Compound; Space group; System; Functional; Result; measured
ULi2F7; R3m; -; r2SCAN meta-GGA; average volume per atom 19.8 Å³/atom; -
nitrosyl iodide; C2/m; -; r2SCAN+D4; "density 3.64 g/cm3; E_hull (compound itself excluded from the hull) 324 meV atom⁻¹"; -
Ni2F5; P-1; -; r2SCAN+U; "density 3.70 g/cm3; E_hull (compound itself excluded from the hull) 69 meV atom⁻¹"; -
CrCs2Cl6; I4/mmm; -; r2SCAN+U+rVV10; average volume per atom 28.5 Å³/atom; -
Mn6Ge11O28; P-1; -; r2SCAN+U+rVV10; E_hull (compound itself excluded from the hull) 52 meV atom⁻¹; -
Mn5NaO8; Cm; -; r2SCAN meta-GGA; "largest local moment 3.91 μ_B; saturation magnetic polarisation J_s 0.30 T; magnetic energy difference ΔE = E_other − E_FM (lowest-energy other order) -58 meV per magnetic atom"; -
Pd2NiMn3As3; Amm2; -; r2SCAN meta-GGA; average volume per atom 15.3 Å³/atom; -
diantimony tritelluride; P4/m; -; r2SCAN+D4; average volume per atom 31.6 Å³/atom; Sb2Te3 (R-3m): volume 31.97 Å³/atom (302 K, diffraction)
Ti3Li3O7; R3; -; r2SCAN meta-GGA; formation enthalpy -2.96 eV/atom; -
SiP2O7; P63/m; -; DFT (PBE); "density 2.78 g/cm3; cohesive energy (E_coh) 5.61 eV/atom"; SiP2O7 (AIII, monoclinic, P21/c): density 3.046 g/cm³ (single crystal, X-ray density, X-ray diffraction)
VLiF3; R-3; transition: Néel; r2SCAN linear response, Monte Carlo; Néel temperature from linear-response theory 209 K; -
Ti2Na5Sb4; C2; -; r2SCAN meta-GGA; average volume per atom 29.4 Å³/atom; -